DFT results

formula & symmetry & case & theory & net magnetic moment [μB per atom] & observed \\
\hline
Cr2OSCl2 & Pmm2 & on the lattice of Cr2OSBr2 & HSEsol & 1.00 & - \\
MnNiAsBr & P3m1 & at p = 12 GPa & DFT-PBEsol & 0.70 & - \\
Ni₃Fe & R-3m & - & DFT-PBEsol & 1.08 & Ni3Fe (Pm-3m): saturation moment per atom = 1.183 μB (magnetic induction) \\
LuFe₆Ge₃Si₃ & P-6m2 & uniaxial [0001] strain of +0.8% & MS2 & 0.63 & - \\